Calculated properties

TPSS gives Sb3AlAs2P2 (Pm) (2/2 superlattice) a D(E) averaged from about 0.4 eV below to about 0.4 eV above EF of 0.235 states/eV per atom. MACE-MPA-0 (machine-learned potential) predicts that L10 PdNi (1/1 superlattice) has a cell volume per atom of 13.2 Å3/atom. PBEsol predicts that BiLi4Ag2Sb (P4/nmm) (2/2 superlattice) (remark: doubtful: the cells may differ in a second way, such as a distortion that only some of them made, so their differences needn't come from the stated change) has a D(E) averaged from about 0.4 eV below to about 0.4 eV above EF of 0.180 states/eV per atom. PBEsol predicts that HfZnO3 (R-3c) has an electron effective mass m* of 0.38 m_0. r2SCAN0 gives TiZrSi2N4O2 (P1) (2/2 superlattice) a calculated band gap Eg of 4.82 eV. PBEsol predicts that LaScTaNbO8 (I-4) (1 + 1 superlattice) has a mh* (harmonic average over directions) of 1.685 m_0. PET-OMAD-S+D3(BJ) (machine-learned potential) predicts that LiGaSe2 (P-3m1) has a cell volume per atom of 18.0 Å3/atom. Experiment gives LiGaSe2 (Pna21) a volume of 22.98 Å³/atom (diffraction). PET-OMat-S (machine-learned potential) predicts that Ga2Al2P3As (Pm) (2/2 superlattice) has an enthalpy of formation of -0.49 eV/atom. PBE+D3(BJ) gives a two-dimensional crystal of Zn2PBr (parallel bilayer, Br-on-Br stacking) (remark: doubtful) an E_vac − E_CBM of 4.20 eV. LAK gives Sn2Cu2AuAg (I4mm) (1/1 superlattice) a D(E) averaged from about 0.4 eV below to about 0.4 eV above EF of 0.318 states/eV per atom. PBE+D3(BJ) predicts that a two-dimensional crystal of NbNI (parallel bilayer, I-on-I stacking) has a length of lattice vector a of 3.350 Å, a mean nearest-neighbour (NN) spacing of 2.351 Å, a vertical height h between the lowest and highest atoms of 20.33 Å and a spacing d between monolayer centers in the bilayer of 12.10 Å. PBEsol gives Al2Li2P2IBr (P3m1) (2/2 superlattice) a theoretical density of 2.793 g/cm3, a mean nearest-neighbour (NN) spacing of 2.397 Å, a length of lattice vector a of 4.224 Å, a cell parameter along the c axis of 25.90 Å, an average distance d_avg from I to the 4 nearest atoms of 2.943 Å and an average distance d_avg from Br to the 4 nearest atoms of 2.794 Å. LDA gives BiYO2Cl2 (P4mm) (1/1 superlattice) a theoretical density of 6.648 g/cm3, a mean nearest-neighbour (NN) spacing of 2.486 Å, a length of lattice vector a of 3.834 Å, a cell parameter along the c axis of 6.812 Å, an average distance d_avg from Y to the 4 nearest atoms of 2.251 Å and an average distance d_avg from Bi to the 4 nearest atoms of 2.264 Å. PET-OMAD-S (machine-learned potential) predicts that TaSiC2 (P63mc) has an enthalpy of formation of 0.07 eV/atom. LDA gives Li6O2BrCl (P4/mmm) (1/1 superlattice) (remark: doubtful: it includes the strain energy of another functional's geometry) an enthalpy of formation of -2.01 eV/atom. LDA predicts that SnVSe2S2 (P2/m) (2/2 superlattice) (remark: doubtful: it includes the strain energy of another functional's geometry) has an enthalpy of formation of -0.55 eV/atom. LDA gives WMoSSe3 (P3m1) (1/1 superlattice) a cell volume per atom of 18.9 Å3/atom. PBEsol predicts that NbTaLiKO6 (R3) (1/1 superlattice) has an enthalpy of formation of -2.63 eV/atom. PBEsol predicts that SiGe (Pmma) (1 + 1 superlattice) has an average distance d_avg from Si to the 4 nearest atoms of 2.380 Å. HSE06 gives a sheet of MoSSe (two layers, parallel, S over a hollow) (remark: doubtful) an E_vac − E_CBM of 3.45 eV. PBEsol predicts that Ti2TaNbCu2Ru2 (Pmmm) (1 + 1 superlattice) has an enthalpy of formation of -0.20 eV/atom. r2SCAN predicts that Zr2CN (P4/nmm) has a calculated band gap Eg of 0.00 eV. PET-MAD-S 1.6 (machine-learned potential) predicts that Zn4MgHf (Pmma) (2/2 superlattice) has a bulk modulus K of 87 GPa. PBEsol predicts that NbWMo2C2Si2 (P3m1) (2 + 2 superlattice) has a D(E) averaged from about 0.4 eV below to about 0.4 eV above EF of 0.526 states/eV per atom.